Simulation summary

formula & symmetry & lab value & functional & remark & result \\
\hline
hexagonal Mn$_{3}$Sn & P6$_{3}$/mmc & a = 5.66, c = 4.52 Å (Ni3Sn (D0_19) type, single-phase alloy near 21.4 at.% Sn, X-ray diffraction) & BEEF-vdW & - & lattice parameter a 5.598 angstrom; c-axis length 4.512 angstrom \\
AlN & F-43m & a = 4.38 Å (zincblende, metastable polytype) & revTPSS & - & lattice parameter a 4.384 angstrom \\
hexagonal YSi$_{2}$ & - & a = 3.85, c = 4.14 Å (AlB2 type) & B3LYP & - & lattice parameter a 4.115 angstrom; c-axis length 4.055 angstrom \\
B2 ScAl & Pm-3m & a = 3.45 Å (CsCl type, 298 K) & RPBE & - & lattice parameter a 3.410 angstrom \\
phenacite-type Zn$_{2}$GeO$_{4}$ & - & a = 14.233, c = 9.526 Å (undoped, XRD Rietveld refinement) & rev-vdW-DF2 & - & lattice parameter a 14.341 angstrom; c-axis length 9.587 angstrom \\
NaYbP2S6 & P-1 & - & r2SCAN & - & lattice parameter a 6.926 angstrom; unit-cell parameter b 7.125 angstrom; c-axis length 9.169 angstrom; angle between the b and c axes 86.97 degrees; β angle 87.92 degrees; lattice angle γ 88.34 degrees \\
B11 ZrAg & P4/nmm & a = 3.468, c = 6.603 Å (diffraction) & LDA & - & lattice parameter a 3.416 angstrom; c-axis length 6.449 angstrom \\
ZrTe3O8 & Ia-3 & a = 11.308 Å (293 K, diffraction) & PBE+D3 & - & lattice parameter a 11.271 angstrom \\
orthorhombic K$_{2}$AgVS$_{4}$ & Fddd & a = 5.807, b = 12.939, c = 22.296 Å (diffraction, on the paper's own axes) & PBE & - & lattice parameter a 5.815 angstrom; unit-cell parameter b 13.242 angstrom; c-axis length 22.729 angstrom \\
rock-salt YbTe & - & a = 6.353 Å (NaCl type) & PBE & - & lattice parameter a 6.291 angstrom \\
K2CuGa3Se6 & C2/c & - & BLYP & - & lattice parameter a 11.453 angstrom; unit-cell parameter b 11.485 angstrom; c-axis length 21.470 angstrom; β angle 97.81 degrees \\
hexagonal TaB$_{2}$ & - & a = 3.09, c = 3.28 Å (C32) & HSEsol & - & lattice parameter a 3.081 angstrom; c-axis length 3.263 angstrom \\
orthorhombic Ga$_{2}$Sn$_{2}$S$_{5}$ & Pna2$_{1}$ & a = 12.41, b = 6.22, c = 10.88 Å (diffraction, on the paper's own axes) & HSEsol & - & lattice parameter a 12.369 angstrom; unit-cell parameter b 6.217 angstrom; c-axis length 10.811 angstrom \\
alpha-MnS & Fm-3m & a = 5.22 Å & optB88-vdW & - & lattice parameter a 5.134 angstrom \\
orthorhombic perovskite AgNbO$_{3}$ & Pbcm & a = 5.546, b = 5.603, c = 15.636 Å (292 K, diffraction, on the paper's own axes) & HSE06+D3 & - & lattice parameter a 5.517 angstrom; unit-cell parameter b 5.581 angstrom; c-axis length 15.452 angstrom \\
monoclinic KInSe$_{2}$ & C2/c & - & LAK & - & lattice parameter a 11.664 angstrom; unit-cell parameter b 11.679 angstrom; c-axis length 15.602 angstrom; β angle 99.77 degrees \\
rutile MnF$_{2}$ & - & a = 4.873, c = 3.31 Å (tetragonal, distorted rutile) & r2SCAN & - & lattice parameter a 4.874 angstrom; c-axis length 3.298 angstrom \\
triclinic Ag$_{2}$Mo$_{2}$O$_{7}$ & P$\bar{1}$ & a = 6.091, b = 7.459, c = 7.667 Å (single crystal, 150 K, single-crystal XRD, on the paper's own axes) & PBE+U & it relaxed far from the starting structure & lattice parameter a 6.083 angstrom; unit-cell parameter b 7.944 angstrom; c-axis length 7.667 angstrom; angle between the b and c axes 116.43 degrees; β angle 93.43 degrees; lattice angle γ 100.95 degrees \\
tetragonal Na$_{5}$Al$_{3}$F$_{14}$ & P4/mnc & a = 7.019, c = 10.41 Å (chiolite) & B3LYP & - & lattice parameter a 7.079 angstrom; c-axis length 10.480 angstrom \\
V2GeC & P63/mmc & a = 3, c = 12.25 Å (MAX phase) & rVV10 & - & lattice parameter a 3.029 angstrom; c-axis length 12.244 angstrom \\
rock-salt CaSe & - & a = 5.932 Å (powder, X-ray diffraction) & r2SCAN+rVV10 & - & lattice parameter a 5.909 angstrom \\
olivine Mg$_{2}$SiO$_{4}$ & - & a = 10.192, b = 5.978, c = 4.752 Å (diffraction, on the paper's own axes) & RPBE & - & lattice parameter a 10.460 angstrom; unit-cell parameter b 6.116 angstrom; c-axis length 4.841 angstrom \\
orthorhombic Zn$_{4}$Si$_{2}$O$_{7}$(OH)$_{2}$·H$_{2}$O & Imm2 & a = 8.367, b = 10.73, c = 5.115 Å (diffraction, on the paper's own axes) & vdW-DF3-opt2 & - & lattice parameter a 8.447 angstrom; unit-cell parameter b 10.773 angstrom; c-axis length 5.103 angstrom \\
gamma-CuBr & - & a = 5.691 Å (zincblende) & HSEsol & - & lattice parameter a 5.629 angstrom \\